First-principles data

KCoO2 [#63] was studied in r2SCAN+rVV10, where its cell volume per atom equals 16.7 A^3/atom. In the lab, KCoO2 (P4/nmm) shows a volume of 14.36 Å³/atom (diffraction).

Within r2SCANh, lutetium oxide iodide (LuOI) [#129] is found to have a cell volume per atom of 23.6 A^3/atom. In experiments on LuOI (P4/nmm), the volume is 22.80 Å³/atom (293 K, diffraction).

Within DFT-r2SCAN, BaFe3Ge5 [P6/mmm] is found to have a cell volume per atom of 20.0 A^3/atom.

NaAuHfTe3 [#11] was studied in DFT-r2SCAN, where its cell volume per atom equals 28.1 A^3/atom.

Within r2SCAN+rVV10, CsInCl2 [#166] is found to have a cell volume per atom of 36.2 A^3/atom.

Within DFT-r2SCAN, Cu2NiO4 [#74] is found to have a cell volume per atom of 9.7 A^3/atom.

Within DFT-r2SCAN, SrPdB2O5 [#5] is found to have a cell volume per atom of 12.6 A^3/atom.

Within r2SCAN+U+rVV10, CoP2I6 [#15] is found to have a cell volume per atom of 38.5 A^3/atom.

RbNiFeF6 [#74] was studied in r2SCAN+U, where its cell volume per atom equals 15.2 A^3/atom.

Within DFT-r2SCAN, Sc2Ni2Sb [#127] is found to have a cell volume per atom of 16.8 A^3/atom.

Within DFT-r2SCAN, Pd2Be6B [#225] is found to have a cell volume per atom of 9.5 A^3/atom.

Within DFT-r2SCAN, argentic fluoride (AgF2) [#65] is found to have a cell volume per atom of 15.2 A^3/atom. Experimentally, AgF2 (Pbca) has a volume of 13.59 Å³/atom (diffraction).

Fe2Sc3B3O12 [#230] was studied in r2SCAN+U, where its cell volume per atom equals 8.9 A^3/atom.

Within DFT-r2SCAN, TlYI4 [#2] is found to have a cell volume per atom of 44.2 A^3/atom.

Within DFT-r2SCAN, Sc3Pt4In [#166] is found to have a cell volume per atom of 17.7 A^3/atom.

phosphorus(III) oxide (P2O3) [#199] was studied in DFT-PBE, where its cell volume per atom equals 25.7 A^3/atom. When P2O3 (P21/m) is measured, the volume is 16.60 Å³/atom (diffraction).

LiMg2AlGe2 [#115] was studied in DFT-r2SCAN, where its cell volume per atom equals 19.6 A^3/atom.

Sr2InTaO6 [#225] was studied in DFT-HSE06, where its cell volume per atom equals 13.6 A^3/atom. Measurements on it find a volume of 13.84 Å³/atom (diffraction).

SrLaRu4As4 [Cmmm] was studied in DFT-r2SCAN, where its cell volume per atom equals 19.4 A^3/atom.

diantimony trisulfide (Sb2S3) [#34] was studied in r2SCAN+rVV10, where its cell volume per atom equals 26.0 A^3/atom. As measured, Sb2S3 (Pnma) has a volume of 24.25 Å³/atom (diffraction).

Within DFT-PBE, HfTa3Ge [#129] is found to have a cell volume per atom of 18.6 A^3/atom.

europium(II) titanate (EuTiO3) [#140] was studied in DFT-PBE, where its cell volume per atom equals 12.0 A^3/atom. In the lab, EuTiO3 (Pm-3m) shows a volume of 11.91 Å³/atom (diffraction).

Within DFT-r2SCAN, Mo3Ni3SiP2 [P-62m] is found to have a cell volume per atom of 12.2 A^3/atom.

Within DFT-r2SCAN, Li4Mn2Sb3 [#36] is found to have a cell volume per atom of 21.1 A^3/atom.